Simulation summary

B3P2Sb (P3m1), (0001) plane strained biaxially by -1.5%
functional: sX-LDA
computed smallest direct gap: 2.074 eV

thortveitite-type Sc2Ge2O7 (C2/m)
functional: PBEsol
computed smallest direct gap: 4.409 eV

Sc3InN4 (Cmmm)
functional: PBEsol
computed smallest direct gap: 0.707 eV

delafossite silver indium oxide (R-3m), uniaxial strain ∥ [1-100]: -1.2%
functional: r2SCAN
computed smallest direct gap: 1.491 eV
measured: unstrained AgInO2 (3-layer polytype, R-3m): smallest direct gap = 3.0 eV (powder, diffuse reflectance)

3C-aluminum nitride, under 3 GPa pressure
functional: HSE06
computed smallest direct gap: 5.704 eV
measured: AlN (F-43m): smallest direct gap = 5.93 eV (film, spectroscopic ellipsometry)

KBiS2 (R3m)
functional: DD-RSH-CAM
computed smallest direct gap: 2.589 eV
measured: KBiS2 (alloy, Fm-3m): band gap = 1.23 eV (diffuse reflectance)

chalcopyrite magnesium silicon arsenide (I-42d), (110) plane strained biaxially by -3%
functional: mTASK
computed smallest direct gap: 2.135 eV
measured: unstrained MgSiAs2 (I-42d): band gap = 1.83 eV

Li3NbSeTe3 (R3m)
functional: WC
computed smallest direct gap: 0.441 eV

CaCdAsH (P63mc)
functional: B3PW91
computed smallest direct gap: 2.335 eV

Na2TiTeO6 (R3), (0001) plane strained biaxially by -1.6%
functional: M05
computed smallest direct gap: 5.680 eV

In3GaSe4 (R3m), uniaxial strain ∥ [11-20]: -0.8%
functional: HSE06+D3(BJ)
computed smallest direct gap: 1.166 eV
energy relative to the unstrained cell: 0.378 meV/atom
uniaxial stress, positive in tension: -0.564 GPa

PbBiO2F (P21/m)
functional: LDA
computed smallest direct gap: 2.378 eV